Computed values

Pd5Ni (space group No. 123)
functional: HSE06
remark: doubtful; without LO-TO splitting
highest zone-center phonon: 232 cm⁻¹

W2Ni (space group I4/mcm)
functional: r2SCAN
lattice constant a: 5.965 Å
lattice constant c: 4.728 Å
density: 16.83 g/cm³
mean distance to the nearest neighbour: 2.481 Å
mean distance from W to its 15 nearest neighbours: 2.886 Å

FeNi2HgN (space group P4/mmm)
functional: PBEsol+DMFT
largest lasting moment of a d shell in the paramagnet: 2.144 μB
largest instantaneous moment of a d shell: 2.482 μB

NiAl (nickel monoaluminide) (space group No. 194)
functional: BEEF-vdW
lowest optical phonon at the zone centre (negative if imaginary): 202.6 cm⁻¹

Sr2PbO4 (strontium orthoplumbate) (space group No. 139)
functional: LDA
remark: doubtful: it includes the strain energy of another functional's geometry
formation energy: -2.33 eV per atom
experimental value: Sr2PbO4 (Pbam): formation enthalpy = -1565 kJ/mol, or -2.317 eV/atom (powder, 298.15 K, isoperibol solution calorimetry in 6M HCl)

titanite-type CaGe2O5 (space group No. 15)
functional: HSE06
computed smallest direct gap: 4.635 eV

TiNbSi3C5 (space group P3m1)
functional: r2SCAN
remark: without LO-TO splitting
highest zone-center phonon: 807 cm⁻¹

Hg3STe2 (space group No. 44)
functional: r2SCAN
formation energy: -0.19 eV per atom